Computed values

Calculations on Hf2GaSb3 [P-4m2] with PBEsol yield a cell parameter a of 3.878 angstrom and a c-axis lattice parameter of 8.588 angstrom. Experimentally, it has a = 3.898, c = 8.627 Å (X-ray powder diffraction). With PBE, we obtain for AuPb₂Sn₂ [Aea2, no. 41] a density of electronic states g(E) within roughly 0.2 eV on either side of the Fermi level of 0.495 states/eV per atom.